Computed values

In the lab, CrH (P63/mmc) shows a bulk modulus of 248 GPa (298 K, DAC XRD compression). Within LDA, hexagonal CrH is found to have a bulk modulus of 287 GPa.
In experiments on AlHfPd2 (Fm-3m), a = 6.376 Å (L2_1 Heusler, polycrystal, powder XRD). Within vdW-DF3-opt2, Heusler AlHfPd₂ (Fm3̄m, #225) is found to have a lattice constant a of 6.383 Å.
In experiments on RbBr (Fm-3m), the zone-centre TO phonon is 87.6 cm⁻¹ (single crystal). Within optB88-vdW, rock-salt RbBr (Fm-3m) is found to have a TO phonon at Γ of 94.3 cm⁻¹.
Experimentally, CdSiAs2 (I-42d) has a formation enthalpy of -74.5 kJ/mol. chalcopyrite CdSiAs2 (I-42d) was studied in revPBE, where its formation energy equals -0.11 eV/atom.
Experiment gives ReB2 (P63/mmc) a C33 of 1023 GPa (hexagonal ReB2 type, 295 K, resonant ultrasound spectroscopy), a C44 of 269 GPa (hexagonal ReB2 type, 295 K, resonant ultrasound spectroscopy) and a C66 of 241 GPa (hexagonal ReB2 type, 295 K, resonant ultrasound spectroscopy). Within GGA-PBEsol, hexagonal ReB₂ is found to have an elastic constant C33 of 1063 GPa, an elastic constant C44 of 278 GPa and an elastic constant C66 of 246 GPa.
In the lab, PbF2 (Fm-3m) shows a = 5.94 Å (diffraction). PbF2 (Fm-3m) was studied in PBE0, where its lattice constant a equals 5.950 Å.
Sn4As3 (R-3m) was studied in LDA (remark: the same as without the splitting, since it is a metal in LDA), where its highest phonon at Γ with LO-TO splitting equals 168 cm⁻¹.
In experiments on Ba2BiFeS5 (Pnma), the volume is 26.52 Å³/atom (293 K, diffraction). Ba2BiFeS5 (Pnma) was studied in r²SCAN, where its volume equals 27.2 Å³/atom.